r2SCAN gives C3 F2 Nd6 [#12] a Λ at κ_cum/κL = 0.5 (r2SCAN phonon BTE, 300 K) of 11.2 nm and a four-phonon contribution to the total scattering rate of heat-carrying phonons at 300 K (BTE, r2SCAN) of 15.7 %.

r2SCAN predicts that Cd1 O3 Zn2 [#9] has a lattice thermal conductivity along the most conductive direction at 300 K (BTE, r2SCAN) of 11.02 W/m·K.

r2SCAN+U gives 4H-Ba0.5Sr0.5MnO3 a theoretical density of 5.86 g/cm3 and a formation energy with respect to competing phases of 2 meV atom⁻¹.

r2SCAN+U predicts that As1 Co1 O6 Pt1 [#163] has a r2SCAN+U BTE phonon MFP at 50% thermal conductivity accumulation at 300 K of 65.2 nm and a relative weight of four-phonon processes in the scattering of heat-conducting phonons at 300 K (r2SCAN+U Boltzmann transport) of 2.9 %.

r2SCAN predicts that Cu1 Ni7 [#225] has a ratio of the second-largest to the largest principal plasma energy of 1, a fraction of incident solar radiation absorbed by a flat surface of 27 %, a visible light transmittance of a film 10 nm thick of 21 %, a localised surface plasmon Q factor (−ε1/ε2) for 532 nm light of 0.61, a reflectivity R(λ = 532 nm) of 66 % and a polarised reflectance contrast ΔR at 532 nm of 0 points.

Experimentally, Bi1 Co1 Zr1 (F-43m) has a thermal conductivity of 8.9 W/(m K) (polycrystal, 295 K, less the electrons' part, laser flash). Boltzmann equation in r2SCAN gives Bi1 Co1 Zr1 [#216] an off-diagonal share of the lattice thermal conductivity at 300 K from r2SCAN Boltzmann transport of 0.48 %, a ratio of largest to smallest principal lattice thermal conductivity at 300 K from the phonon Boltzmann equation at the r²SCAN level of 1.00, a lowest principal lattice thermal conductivity at 300 K from the phonon Boltzmann equation with r2SCAN force constants of 17.20 W/m·K, a mean relative phonon linewidth at 300 K (r2SCAN) of 0.5 % and an average lattice thermal conductivity at 300 K (r2SCAN) of 17.2 W/m·K.

r2SCAN with independent particles and HSE06's gap, where absorption reaches 1 per μm gives Ge2 O6 Zr1 [#60] an absorption onset (α = 1 μm⁻¹) of 5.17 eV.

HSE06 predicts that Ba2HgS3 [Pnma] has a computed lowest direct bandgap of 2.37 eV and a computed Eg^SOC of 2.34 eV.